Simulation summary

compound & symmetry & case & method & remark & result & experiment \\
\hline
platinum silicide & P6₃mc & - & SCAN & doubtful: it includes the strain energy of another functional's geometry & energy relative to the Pnma structure 317.4 meV/atom & - \\
Fe5Pt3Ni2 & P4/mmm & - & rSCAN & - & net magnetic moment 1.74 μB per atom & - \\
Pb2SnTiO6 & P4mm & +1.2% uniaxial strain along [110] & PET-MAD-S 1.6 (machine-learned potential) & - & energy relative to the unstrained cell 1.051 meV/atom; uniaxial stress, positive in tension 2.130 GPa & - \\
In₃P₂As & P3m1 & - & LDA & - & volume 25.6 Å³ per atom & - \\
Mg2GeSiO6 & Cc & +1.5% shear strain between [100] and [010] & PBE+D3(BJ) & - & mean electron effective mass 0.43 electron masses & - \\
LiLaVO₄ & P4/nmm & spins ferromagnetic & r2SCAN+rVV10 & doubtful: it relaxed to a cell whose proportions differ from the given one's by over 8% & density of states within about 0.4 eV of the Fermi level 0.184 states/eV per atom; spin polarisation near the Fermi level 99.36 %; largest spin moment on one atom 0.709 μB & - \\
ScPb2SbO6 & P4/mmm & - & PBEsol & - & elastic Debye temperature 444.2 K & - \\
beta-tin silicon & I4₁/amd & - & PBE & - & volume 15.4 Å³ per atom & Si (Fd-3m): volume 20.02 Å³/atom (diffraction) \\
In₂Ga₃Al₃N₈ & Cm & - & PBEsol & - & hole mass (harmonic mean over directions) 0.520 m_e & - \\
hunchunite (Au₂Pb) & - & - & LDA & - & lowest optical phonon at the zone centre (negative if imaginary) -30.34 cm⁻¹ & - \\
GeSiO4 & P-3m1 & - & SCAN & doubtful: it includes the strain energy of another functional's geometry & formation energy -2.28 eV per atom & - \\
SnSiTe₂F₂ & Pmn2₁ & - & rev-vdW-DF2 & - & mean electron effective mass 0.43 electron masses & - \\
Ca₃GeS & Imma & -3% uniaxial strain along [010] & r2SCAN & - & longest distance from Ca to its first shell of neighbours 2.911 Å; mean transverse strain 0.627 % & - \\
InAlPBi & R3m & -1.5% biaxial strain in the (0001) plane & PBEsol & doubtful & density of states within about 0.2 eV of the Fermi level 0.033 states/eV per atom & - \\
NbTa₅C₆ & P3̄m1 & - & PET-OMAD-S (machine-learned potential) & - & bulk modulus 301 GPa & - \\
K2CdZnSb2 & P-6m2 & - & PBEsol & doubtful: the k-mesh, or the interpolation on it, may be too coarse & transverse speed of sound in a polycrystal 1.769 km/s; elastic Debye temperature 184.1 K & - \\
Co₃NiSi₈ & R3̄m & - & LDA & - & density of states within about 0.4 eV of the Fermi level 0.282 states/eV per atom & - \\
TiSnS₂Se₂ & P3m1 & on the lattice of ZrSnS2Se2 & vdW-DF2 & doubtful: the gap is so narrow that the bands may be crossed or inverted & calculated smallest direct gap 0.259 eV & - \\
zinc-blende cadmium selenide & - & - & GW (G0W0@PBEsol) & - & calculated band gap 1.16 eV & band gap 1.7 eV (zincblende, 300 K) \\
cubic zirconium nitride & - & - & MACE-MPA-0 (machine-learned potential) & - & shear modulus (Hill average) 127.1 GPa; Young's modulus (Hill average) 326.0 GPa; elastic constant C11 482.7 GPa; elastic constant C12 133.6 GPa; elastic constant C44 102.5 GPa; Poisson's ratio (Hill average) 0.283 & shear modulus 160 GPa, Young's modulus 510 GPa (fcc), C11 471 GPa (295 K, neutron scattering), C12 88 GPa (rock salt), C44 138 GPa (rock salt), Poisson's ratio 0.26 \\
Ga₂NSb & Pm & - & PBEsol & - & volume 18.0 Å³ per atom & - \\
tungsten disulfide & P6₃/mmc & - & GFN1-xTB (tight binding) & - & hole mass (harmonic mean over directions) 0.640 m_e & WS2 (single layer, P63/mmc): hole mass 0.4 m_e (monolayer, film, 110 K, ARPES) \\
Zn₆S₂Se₃Te & P3m1 & +3% shear strain between [0001] and [1-100] & MACE-MPA-0 (machine-learned potential) & - & energy relative to the unstrained cell 1.306 meV/atom; shear stress 0.594 GPa & - \\
Tl-2201 (Tl-2201) & I4/mmm & - & LDA & - & net magnetic moment 0.00 μB per atom & - \\
Ga4TeSe2S & P3m1 & - & PBE+D3(BJ) & - & lowest optical phonon at the zone centre (negative if imaginary) 20.24 cm⁻¹ & - \\
lanthanum yttrium oxide & P3m1 & -1.2% uniaxial strain along [1-100] & LDA & - & volume 14.3 Å³ per atom & - \\
Zn2SeTe & P3m1 & -1.2% uniaxial strain along [0001] & r2SCAN & - & volume 25.5 Å³ per atom & - \\
Si9Ge3N16 & P1 & - & WC & doubtful & mean electron effective mass 0.98 electron masses & - \\
vanadium dioxide(R) & - & +1.5% biaxial strain in the (110) plane & CHGNet 0.3.0 (machine-learned potential) & doubtful: it relaxed to a cell whose proportions differ from the given one's by over 8% & energy relative to the unstrained cell 5.898 meV/atom; mean in-plane stress, positive in tension 6.291 GPa & - \\
TaNbCN & P6̄m2 & +2% biaxial strain in the (0001) plane & PBEsol & - & strain normal to the (0001) plane -0.596 % & - \\
In2AlPAs2 & P3m1 & - & WC & - & hole mass (harmonic mean over directions) 0.097 m_e & - \\
YHF & F4̄3m & - & SevenNet-0 (machine-learned potential) & without LO-TO splitting & highest zone-center phonon frequency 494 cm⁻¹ & - \\